Formula, Space group, System, Method, Remark, Result, observed
B12PbGe, P4/mmm, -, DFT-PBE, doubtful, harmonic mean of the directional hole effective masses 0.397 m_0, -
SnCuO2, P4mm, -, PBE+D3(BJ), -, density of states N(E) averaged over approximately E_F ± 0.2 eV 0.432 states/eV per atom; average electron speed at the Fermi level 3.308 10⁵ m/s, -
PtSeTe, P3m1, at 1 GPa, PBE+D3(BJ), -, lowest optical phonon frequency at Γ (imaginary shown as negative) 124.4 cm^-1, -
GeSi4C5, Cm, -, DFT-PBEsol, -, calculated band-gap energy 0.00 eV, -
RuRh, P-6m2, -, DFT-PBE, -, density of states N(E) averaged over approximately E_F ± 0.2 eV 1.168 states/eV per atom; average electron speed at the Fermi level 4.454 10⁵ m/s; E − E(CuPt-type) -23.28 meV/atom, -
ZnCdMg2O4, C2/m, -, revPBE, doubtful: it includes the strain energy of another functional's geometry, formation energy from the elements -1.71 eV/atom, -
NiSi2, Fm-3m, +3.6% uniaxial strain along [001], PET-OMat-S (machine-learned potential), -, mean atomic volume 13.4 Å^3/atom, unstrained NiSi2 (Fm-3m): volume = 13.17 Å³/atom (diffraction)
HfWS2Te2, P-6m2, (0001) in-plane biaxial strain of +1%, rev-vdW-DF2, -, density of states N(E) averaged over approximately E_F ± 0.2 eV 0.465 states/eV per atom, -